Within vdW-DF-cx, monoclinic Ge2OF2 (No. 12) (-0.5% biaxial strain in the (001) plane) is found to have a cell volume per atom of 15.5 A^3/atom.

Within MACE-MPA-0 (machine-learned potential), Au2Ga (I4/mmm) (remark: doubtful: it relaxed to a cell whose proportions differ from the given one's by over 8%) is found to have a cell volume per atom of 18.1 A^3/atom. Measurements on Au2Ga (Cmc21) find a volume of 16.81 Å³/atom (diffraction).

layered Li2MnO3 (C2/m) (at 3 GPa) was studied in DFT (LDA), where its cell volume per atom equals 7.6 A^3/atom. When Li2MnO3 (C2/m) at ambient pressure is measured, the volume is 8.32 Å³/atom (diffraction).

Within DFT-r2SCAN, monoclinic CdHg2Te3 (No. 5) is found to have a cell volume per atom of 32.9 A^3/atom.

tetragonal SrFeO2 (No. 123) (spins alternating (100) planes) was studied in WC, where its cell volume per atom equals 13.1 A^3/atom. Experimentally, SrFeO2 (P4/mmm) has a volume of 13.84 Å³/atom (diffraction).

Within DFT-r2SCAN, orthorhombic ordered Zr0.25Hf0.75Si (No. 36) (Cmc21 order with 40% unlike pairs) is found to have a cell volume per atom of 17.1 A^3/atom.

hexagonal Nb4P2O (No. 187) (at 2 GPa) was studied in optB88-vdW, where its cell volume per atom equals 15.9 A^3/atom.

Within DFT-PBEsol, rhombohedral BaTi2NbO6 (No. 155) (at 6 GPa) is found to have a cell volume per atom of 11.4 A^3/atom.

MoSeTe (P-6m2) (+2.4% biaxial strain in the (0001) plane) was studied in rev-vdW-DF2, where its cell volume per atom equals 23.6 A^3/atom.

dhcp Ag was studied in PET-OMAD-S (machine-learned potential), where its cell volume per atom equals 16.6 A^3/atom. Measurements on it find a volume of 18.04 Å³/atom (diffraction).

tetragonal ordered AlP0.25Sb0.75 (No. 115) was studied in DFT-PBEsol, where its cell volume per atom equals 26.9 A^3/atom.

tetragonal Hf2GeSiO8 (No. 82) (-2.4% biaxial strain in the (110) plane) was studied in DFT-PBEsol, where its cell volume per atom equals 9.6 A^3/atom.

tetragonal PtFe5 (No. 123) was studied in PET-OMat-S (machine-learned potential), where its cell volume per atom equals 12.5 A^3/atom.

Within PET-OMAD-S (machine-learned potential), trigonal Ga4Al4P7As (No. 156) (+0.5% uniaxial strain along [0001]) is found to have a cell volume per atom of 20.7 A^3/atom.

Within PET-OMAD-S (machine-learned potential), AlB2-type HfB2 (No. 191) is found to have a cell volume per atom of 9.8 A^3/atom. As measured, HfB2 (P6/mmm) has a volume of 9.90 Å³/atom (diffraction).

trigonal Cs3As5O9 (No. 157) was studied in DFT-PBE, where its cell volume per atom equals 24.1 A^3/atom. Experimentally, it has a volume of 21.95 Å³/atom (diffraction).